Nb2AsP (space group Imm2), +2% biaxial strain in the (100) plane by r2SCAN -> DOS within ~0.2 eV of E_F 0.162 states/eV per atom
TiPtAl2 (space group #26) by PBEsol -> average volume per atom 15 A^3/atom
Ni4GeSi3 (space group R3), -1% biaxial strain in the (0001) plane by PET-OMat-S (machine-learned potential) -> average volume per atom 12 A^3/atom
Sn3PO4F3 (space group #146) by PBE -> unit cell dimension a 12.33 Å, lattice parameter c 4.720 Å, density 4.074 g/cc, average nearest-neighbour interatomic distance 1.865 Å, shortest F–neighbor distance in the first coordination shell 2.123 Å, distance from F to its farthest first-shell neighbor 2.326 Å [measured: a = 11.87, c = 4.69 Å (diffraction)]
Cd2AsI (space group #156), +3% shear strain between [0001] and [1-100] by PET-OMAD-S+D3(BJ) (machine-learned potential) (remark: without LO-TO splitting) -> highest phonon wavenumber at q = 0 (without LO–TO splitting) 226 1/cm
ordered CdS0.25Se0.25Te0.5 (space group #6) by PBEsol -> shortest Te–neighbor distance in the first coordination shell 2.758 Å, distance from Te to its farthest first-shell neighbor 2.815 Å
Co2NiSn (space group #216) by MACE-MPA-0 (machine-learned potential) -> lowest optical-branch frequency at the BZ center (negative for an imaginary mode) 114.1 1/cm
PtIrAl (space group P3m1), on the lattice of PtCuAl by PBE -> DOS within ~0.2 eV of E_F 0.361 states/eV per atom, Fermi velocity averaged over the Fermi surface 7.221 10⁵ m/s, Drude ħω_p (rms average over x, y and z) 6.010 eV, ħω_p,ab 7.032 eV, c-axis Drude plasma frequency 3.080 eV, direction-averaged ρλ 10.31 10⁻¹⁶ Ω m²
NbMoS4, sheet by PW91 -> E_vac − E_F 6.0 eV
klockmannite copper(II) selenide (space group #194), +1% uniaxial strain along [0001] by PBEsol -> average volume per atom 20 A^3/atom [measured: unstrained CuSe (P63/mmc): volume 19.31 Å³/atom (diffraction)]
MgZn2O3 (space group #156) by MACE-MPA-0+D3(BJ) (machine-learned potential) -> E_f -2.0 eV atom⁻¹
GaAlNP (space group #25), +0.5% uniaxial strain along [100] by LDA -> density of states at the Fermi level 0.027 states/eV per atom
ordered In0.75Ga0.25 (space group #65), -4.5% biaxial strain in the (100) plane, other dimensions held by r2SCAN -> calculated band-gap energy 0.0 eV
Ca5OS4 (space group #139) by SevenNet-l3i5 (machine-learned potential) -> average volume per atom 22 A^3/atom
MoReS2Se2 (space group P-6m2), +0.5% biaxial strain in the (0001) plane by r²SCAN+D3(BJ) -> strain along the (0001) plane normal -0.475 %
ordered GeS0.5Te0.25Se0.25 (space group #6) by rVV10 -> average volume per atom 25 A^3/atom